Formula & Symmetry & Case & Method & Heat of formation [eV/atom] & experiment \\
\hline
CuTaO3 & Pnma & - & r2SCAN & -2.22 & - \\
AgHgO$_{4}$V & Pnma & - & r2SCAN & -1.41 & - \\
V5Si3 & I4/mcm & - & r2SCAN & -0.62 & formation enthalpy -472 kJ/mol (powder, calorimetry) \\
K2MgTe2 & P-4m2 & - & r2SCAN+rVV10 & -1.15 & - \\
Ag$_{23}$F$_{48}$InKNi$_{7}$ & P$\bar{1}$ & - & r2SCAN+U & -1.64 & - \\
AuKSrTe & P4/mmm & - & r2SCAN+rVV10 & -1.05 & - \\
AsClO$_{4}$Sr$_{2}$ & Cmce & - & r2SCAN & -2.62 & - \\
SrHg2In & Cmcm & - & r2SCAN+rVV10 & -0.49 & - \\
AgAl$_{2}$N$_{4}$Pb$_{4}$Zr$_{8}$ & Pm & - & PBEsol & -0.92 & - \\
MgSc2O4 & Fd-3m & - & r2SCAN & -3.57 & - \\
Bi$_{30}$CaS$_{8}$Se$_{40}$Tc & P1 & - & r2SCAN+rVV10 & -0.40 & - \\
HfRuIrIn & P63mc & - & r2SCAN & -0.37 & - \\
Ce$_{4}$O$_{9}$Sr$_{3}$ & C2/m & - & r2SCAN & -3.37 & - \\
Ca$_{4}$Sb$_{3}$ & I$\bar{4}$3d & - & r2SCAN & -1.18 & - \\
WTeSe & P31c & - & rev-vdW-DF2 & -0.26 & - \\
Al$_{3}$Ir$_{3}$Si$_{2}$W & Cmmm & - & r2SCAN & -0.69 & - \\
Pd$_{5}$Th & P6/mmm & - & r2SCAN & -0.62 & - \\
Cd$_{4}$MgSe$_{5}$ & I$\bar{4}$ & - & r2SCAN+rVV10 & -0.87 & - \\
Mn2Al3Si & C2 & no spin & r2SCAN & -0.13 & - \\
CrLi$_{15}$O$_{8}$ & Cm & - & r2SCAN & -1.73 & - \\
Ge$_{2}$Si$_{11}$Th$_{7}$ & Pm & - & r2SCAN & -0.64 & - \\
As$_{3}$SbTa$_{4}$ & Pmm2 & - & r2SCAN+rVV10 & -0.46 & - \\
Sr16Co7PdMo8O48 & P-1 & - & r2SCAN+U & -2.47 & - \\
AlB$_{8}$Mo$_{3}$ & P6/mmm & - & r2SCAN & -0.24 & - \\
Cd$_{4}$MgO$_{5}$ & I4/mmm & - & r2SCAN+rVV10 & -1.59 & - \\
C$_{5}$MoScW$_{2}$Zr & Pm & - & r2SCAN & -0.44 & - \\
Ti3AuGa2C2 & P63/mmc & - & r2SCAN & -0.69 & - \\
Cs7Mo3O13 & P-1 & - & r2SCAN+U & -2.09 & - \\
Sc9Co3Sn4 & Pm-3m & - & r2SCAN & -0.43 & - \\
Ca$_{5}$Sn$_{2}$Te$_{8}$ & Immm & - & r2SCAN & -1.30 & - \\
CoCs$_{2}$F$_{6}$ & Fm$\bar{3}$m & - & r2SCAN+U & -2.52 & - \\
N$_{13}$Sc$_{14}$Sn$_{3}$ & R$\bar{3}$m & - & r2SCAN+rVV10 & -1.99 & - \\